At the GW (G₀W₀@PBEsol) level, tetragonal BaTiO$_3$ shows a calculated widest gap in the density of states around E$_F$ of 3.560 eV and a calculated ε(lowest unoccupied) − ε(highest occupied) of 3.560 eV. As measured, it has a band gap of 3.1 eV (powder, diffuse reflectance).
According to r2SCAN meta-GGA, Ga at the Ge position (Ga$_{Ge}$) (site 2 of 3) in Ge$_3$Zr$_2$TiO$_9$ in P3 (on 1 of 9 sublattice sites) has a calculated widest gap in the density of states around E$_F$ of 1.330 eV and a calculated ε(lowest unoccupied) − ε(highest occupied) of 1.330 eV.
According to r2SCAN meta-GGA, a neutral Au-on-Ag antisite (site 1 of 2) in Au12Ag3Ga in P4/mmm (32-atom cell) has an average nearest-neighbor outward relaxation at the defect site of 0.004 Å and a largest displacement of a host atom of 0.007 Å.
According to PET-OMat-S (machine-learned potential), the (11$\bar{2}$0) surface of Co$_2$NiAl in R3m (3.8 Å thin film) has a specific surface energy of 1.98 J/m^2.
According to mBEEF, neutral antisite Zn on the Te sublattice (Zn$_{Te}$) in Zn$_4$Se$_3$Te in I$\bar{4}$2m (calculated in a cell of 32 atoms) has a net spin magnetization integrated over the cell of 1.999 Bohr magnetons and a largest single-site spin moment (m$_{max}$) of 0.212 Bohr magnetons.
According to DFT (PBEsol), the (1 1 0) surface of CrMn$_2$Co in P4/mmm (4.0 Å thin film) (remark: doubtful) has a net magnetization of 1.09 Bohr magnetons per atom.
According to r2SCAN meta-GGA, V3Rh2Pt in P4/mmm has a calculated energy gap of 0.00 eV.
According to HSE06 hybrid DFT, a neutral missing Al atom (v$_{Al}$) in a sheet of AlGeTe$_3$ (40-atom supercell, elemental reference states) (remark: doubtful: it includes the strain energy of another functional's geometry) has an energy of formation of 3.99 eV.
At the DFT (PBEsol) level, a neutral O vacancy (site 6 of 8) in Ti3SiO8 in Cm (36-atom cell, from the pure elements) shows an energy of formation of 5.06 eV.
At the optB88-vdW level, a (100) film of AuCu2In4 (about 11 Å thick (on the ordered crystal's own axes), with Cd for the outermost In) shows a D(E) averaged from about 0.2 eV below to about 0.2 eV above E$_F$ of 0.418 states/eV per atom.
At the r2SCAN meta-GGA level, Y$_4$Bi$_3$PS$_4$ in I$\bar{4}$2m shows an enthalpy of formation of -1.53 eV per atom.
According to DFT-LDA, a 2D slab of NiSe in P$\bar{3}$m1 (thickness of 2 layers) has a vacuum work function of 4.69 eV.